Simulation summary

beta-quartz silica by GGA-PBEsol => calculated direct gap E_g,dir 5.718 eV [measured: SiO2 (P42/mnm): optical gap = 8.75 eV (single crystal, 290 K, optical absorption threshold)]
zinc silicon nitride (P3m1) by mBJ => calculated direct gap E_g,dir 1.326 eV
Ga5AlP6 (C222), +1.2% biaxial strain in the (001) plane by HSE06@PBE => calculated direct gap E_g,dir 2.141 eV
ordered Al0.2Sc0.8N (I4/m) by r²SCAN => calculated direct gap E_g,dir 1.552 eV
Ca2O6SnZr (Amm2) by HSE06@PBE => calculated direct gap E_g,dir 4.978 eV
Pb6S7Sn (R-3), -2% uniaxial deformation along [11-20] by HSE06 => calculated direct gap E_g,dir 0.504 eV
MgLu2Se4 (Fd-3m) by PW91 => calculated direct gap E_g,dir 1.393 eV
cubic PbTiO3 (Pm-3m), started as Pm-3m by PBE0 => calculated direct gap E_g,dir 3.443 eV
HfLaNO2 (I2_12_12_1) by HSE06 => calculated direct gap E_g,dir 3.871 eV [measured: HfLaNO2 (Pnma): band gap = 3.35 eV]
ZrO2 (P42/nmc) by WC => calculated direct gap E_g,dir 4.150 eV [measured: ZrO2 (tetragonal, P42/nmc): smallest direct gap = 5.87 eV (film, nanostructure, 5 nm layers in Al2O3 nanolaminate, Al2O3 absorption subtracted, optical transmission and reflection)]
Al6PAs3Sb2 (P3m1), +0.8% biaxial strain in the (10-10) plane by GGA-PBE => calculated direct gap E_g,dir 0.281 eV
AlB2N3 (Cmcm), under 4 GPa by HSE06@PBE => calculated direct gap E_g,dir 4.309 eV
ordered In1.5Al0.5O3 (R3) by GGA-PBE => calculated direct gap E_g,dir 1.666 eV
vacancy-ordered double perovskite rubidium hexabromoplatinate by HSE06@PBE => calculated direct gap E_g,dir 2.306 eV
KLiNbO6Ta (R3) by GGA-PBE => calculated direct gap E_g,dir 2.720 eV
AlGaIn2O6 (Cm), ε = -3% along [010], all other strain components zero by GGA-PBE => calculated direct gap E_g,dir 1.605 eV
α-lead(II) oxide by PBE0@PBE => calculated direct gap E_g,dir 3.912 eV [measured: smallest direct gap = 2.84 eV (300 K, optical absorption)]
ordered W0.5Mo0.5S2, atomically thin sheet, +0.75% in-plane uniaxial strain perpendicular to the shortest lattice vector by HSE06@PBE => calculated direct gap E_g,dir 2.368 eV
Bi2TiWO8 (C2) by GW (G0W0@PBE) => calculated direct gap E_g,dir 3.061 eV
LaAlInN3 (P3m1) by PBE0@PBE => calculated direct gap E_g,dir 2.419 eV
MgO6Sn5 (P4mm) by HSE06@PBE => calculated direct gap E_g,dir 2.112 eV
O6Pb2SnTi (P4/mmm) by r²SCAN => calculated direct gap E_g,dir 2.179 eV
GeN4Sn2 (I-42d) by HSE06@PBE => calculated direct gap E_g,dir 1.421 eV
thortveitite-type magnesium pyrophosphate by GGA-PBEsol => calculated direct gap E_g,dir 5.639 eV